First-principles data

With DFT (r2SCAN), we obtain for Eu2HgO4 (space group C2/m) a heat of formation of -2.34 eV atom⁻¹.
Calculations on RbPbF3 (space group R3c) with DFT (r2SCAN) yield a heat of formation of -2.69 eV atom⁻¹.
Calculations on MnCrO4 (space group P21/c) with DFT (r2SCAN) yield a heat of formation of -2.08 eV atom⁻¹.
Calculations on Rb2Mn3S4 (space group C222) with DFT (PBE) yield a heat of formation of -0.93 eV atom⁻¹.
Calculations on Li2FeSi5O12 (space group C2) with DFT (r2SCAN) yield a heat of formation of -2.69 eV atom⁻¹.
With DFT (r2SCAN), we obtain for Li2InPb (space group P4/mmm) a heat of formation of -0.32 eV atom⁻¹.
With DFT (PBE), we obtain for K2MgBeF6 (space group Fm-3m) a heat of formation of -3.05 eV atom⁻¹.
With r2SCAN+U, we obtain for V2O3F (space group P21) a heat of formation of -2.64 eV atom⁻¹.
With DFT (r2SCAN), we obtain for Y6Co6Ni16Zn (space group Fm-3m) a heat of formation of -0.25 eV atom⁻¹.
With r2SCAN+rVV10, we obtain for Sc2BrCl2 (space group C2/m) a heat of formation of -1.92 eV atom⁻¹.
With DFT (r2SCAN), we obtain for SbOF (space group Aem2) a heat of formation of -1.87 eV atom⁻¹.
With DFT (r2SCAN), we obtain for Ni2AlSi (space group P21) a heat of formation of -0.57 eV atom⁻¹.
With r2SCAN+rVV10, we obtain for Si4BiAs3 (space group P-3m1) a heat of formation of 0.02 eV atom⁻¹.
With DFT (r2SCAN), we obtain for D022 VNi3 (space group I4/mmm) a heat of formation of -0.22 eV atom⁻¹.
With r2SCAN+rVV10, we obtain for ThSeS (space group P21/c) a heat of formation of -2.13 eV atom⁻¹.
With LAK, we obtain for NaBeP (space group F-43m) a heat of formation of -0.18 eV atom⁻¹.
Calculations on cubic K2GeF6 with PBE0 yield a heat of formation of -2.88 eV atom⁻¹. Measurements on K2GeF6 (P-3m1) find a formation enthalpy of -2603 kJ/mol (at 298 K, by solution calorimetry).
With DFT (PBE), we obtain for ScNiZn (space group Pnma) a heat of formation of -0.47 eV atom⁻¹.
Calculations on C14 VBe2 (space group P63/mmc) with DFT (r2SCAN) yield a heat of formation of -0.25 eV atom⁻¹.
Calculations on ZnFeO2 (space group P-4m2) with r2SCAN+U yield a heat of formation of -1.53 eV atom⁻¹.
With r2SCAN+rVV10, we obtain for Ra2AgFeS4 (space group P21/m) a heat of formation of -1.43 eV atom⁻¹.
With r2SCANh, we obtain for Lu3TaO7 (space group R3m) a heat of formation of -3.54 eV atom⁻¹.
With DFT (r2SCAN), we obtain for Rh2VGe (space group I4/mmm) a heat of formation of -0.54 eV atom⁻¹.
Calculations on CaFeN2 (space group Pna21) with DFT (r2SCAN) yield a heat of formation of -0.55 eV atom⁻¹.